(010) SnPd surface (Pnma), 5.9 Å slab | DFT-PBEsol | density of states within about 0.4 eV of the Fermi level: 0.489 states/eV per atom
Hf<sub>2</sub>BiNaO<sub>6</sub> (Amm2) | SevenNet-l3i5 (machine-learned potential) | volume: 14.2 Å³/atom
Ni<sub>2</sub>FeC (Cc) | DFT-PBEsol | density of states within about 0.4 eV of the Fermi level: 0.766 states/eV per atom | spin polarisation near the Fermi level: -36.24 % | largest spin moment on one atom: 1.760 μB | energy of mixing from Ni3C and Fe3C in the R-3c structure: 35.78 meV/atom
LiNbO3-type lithium metatantalate, Mg on the Li site, 1 in every 8 substituted | DFT-PBEsol (remark: doubtful) | net spin moment of the cell: 0.159 μB | largest spin moment on one atom: 0.036 μB
dhcp K (P63/mmc), (10-10) surface, 12.2 Å film | DFT-PBEsol (remark: doubtful: it includes the strain energy of another functional's geometry) | surface energy: 0.12 J/m2; vs observed: K (Im-3m): mean surface energy 0.12 J/m²
GaAlSc<sub>4</sub>Y<sub>2</sub>N<sub>8</sub> (Cmmm) | DFT (LDA) (remark: doubtful: it includes the strain energy of another functional's geometry) | energy of mixing from YSc2AlN4 and YSc2GaN4 in the I4/mmm structure: -3.232 meV/atom
Si<sub>5</sub>C<sub>3</sub>, 2D form | DFT-PBE | ionization energy: 4.85 eV
(11-20) InBP<sub>2</sub> surface (R3m), 3.7 Å slab | DFT-PBE | mean distance to the nearest neighbour: 2.050 Å | distance between the film's outermost nuclei: 2.698 Å | shortest distance between two atoms: 1.873 Å
chalcopyrite ZGP, neutral Cu at an interstitial site, calculated in a cell of 32 atoms | BLYP+U | theoretical widest gap near the Fermi level: 0.920 eV | theoretical gap between filled and empty levels: 0.000 eV; vs observed: undoped ZnGeP2 (I-42d): band gap 2.2 eV
(010) LiAsSe<sub>2</sub> surface (Cc), 8.1 Å slab | revPBE+D3(BJ) | electron affinity: 4.43 eV
Al<sub>2</sub>In<sub>2</sub>PAs<sub>3</sub> (R3m), Mg on the Al site (site 2 of 2), 1 in every 8 substituted | DFT (LDA) | lattice constant a: 4.086 Å | lattice constant c: 40.27 Å | mean distance from the doped site to its 4 nearest neighbours: 2.530 Å | change in volume per atom: 0.715 %
Sc2AlN3 (C2/c), (010) surface, 13.9 Å film | RPBE | theoretical band gap: 0.48 eV
Na3SbS4 (I-43m) | DFT-r2SCAN | volume: 23.1 Å³/atom; vs observed: Na3SbS4 (P-421c): volume 23.39 Å³/atom (diffraction)
Cs<sub>4</sub>Br<sub>3</sub>Cl (Im-3m) | revPBE (remark: doubtful: it includes the strain energy of another functional's geometry) | energy of mixing from CsCl and CsBr in the Pm-3m structure: 4.803 meV/atom
Mg<sub>2</sub>SiGeO<sub>6</sub> (Cm) | HSE06@PBE | theoretical widest gap near the Fermi level: 5.341 eV | theoretical gap between filled and empty levels: 5.341 eV
InGaPSb (P3m1), Si substituting for P, under -2.4% of biaxial strain in the (0001) plane (on the ordered crystal's own axes), 25% Si | DFT-PBE | lattice constant a: 4.187 Å | lattice constant c: 7.226 Å | mean distance from the doped site to its 4 nearest neighbours: 2.506 Å | change in volume per atom: 1.217 %
Na2MgSn (P63/mmc), neutral Na vacancy, under +1.5% of biaxial strain in the (0001) plane, 32-atom cell, from the pure elements | TPSS (remark: doubtful: it includes the strain energy of another functional's geometry) | defect formation energy: 0.79 eV
α-trisilicon tetranitride (P31c), Fe on the Si site (site 1 of 2), 1 in every 12 substituted | DFT-PBE | lattice constant a: 7.844 Å | lattice constant c: 5.704 Å | mean distance from the doped site to its 4 nearest neighbours: 1.867 Å | change in volume per atom: 1.857 %
Zr<sub>2</sub>HfN<sub>3</sub> (I4/mmm) | MACE-MPA-0 (machine-learned potential) | bulk modulus: 258 GPa
(010) Al<sub>6</sub>AuPtLa<sub>2</sub> surface (Cm), 4.3 Å slab | DFT-PBEsol | mean distance to the nearest neighbour: 2.616 Å | distance between the film's outermost nuclei: 2.557 Å | shortest distance between two atoms: 2.447 Å
Al<sub>7</sub>InN<sub>8</sub> (P3m1), Cd on the Al site (site 1 of 7), x_Cd = 3.57% | DFT-PBEsol (remark: doubtful: the moment doesn't fit the electron count, so bands are partly filled on this k-mesh) | net spin moment of the cell: 0.597 μB | largest spin moment on one atom: 0.147 μB
(11-20) SnCdTe<sub>2</sub> surface (R-3m), 4.4 Å slab | DFT (LDA) | theoretical smallest direct gap: 1.274 eV
(110) RbCsCl<sub>2</sub> surface (P4/mmm), 6.7 Å slab | HSE06@PBE | theoretical band gap: 5.77 eV
cristobalite-type boron orthophosphate, neutral P monovacancy, calculated in a cell of 30 atoms | HSE06@PBE | theoretical widest gap near the Fermi level: 5.649 eV | theoretical gap between filled and empty levels: 1.790 eV | net spin moment of the cell: 1 μB | largest spin moment on one atom: 0.118 μB
PtTe (R-3m) | DFT-PBE | density of states within about 0.2 eV of the Fermi level: 0.473 states/eV per atom | mean Fermi velocity: 7.738 10⁵ m/s
(010) GaAl<sub>2</sub>As<sub>3</sub> surface (Imm2), 6.1 Å slab | RPBE (remark: doubtful: it includes the strain energy of another functional's geometry) | surface energy: 0.70 J/m2
calcite calcium carbonate (R-3c), neutral C monovacancy, 40-atom supercell, elemental reference states | MACE-MPA-0 (machine-learned potential) | defect formation energy: 9.32 eV
germanium oxide, (001) surface slab, ca. 7 Å thick | DFT-r2SCAN | electron affinity: 6.27 eV
Si<sub>7</sub>C (Cm), neutral C on the Si site (site 3 of 7), calculated in a cell of 32 atoms | DFT-PBEsol | largest shift of a host atom: 0.336 Å
Ti<sub>2</sub>ZrHfO<sub>8</sub> (I-4m2) | DFT-PBEsol | volume: 12.1 Å³/atom
(100) zirconium titanate surface (C2/m), 10.1 Å slab | DFT-PBEsol | surface energy: 1.19 J/m2
orthorhombic germanium monoselenide, 2D form, 3-layer stack | rev-vdW-DF2 (remark: doubtful) | cleavage energy: 0.46 J/m2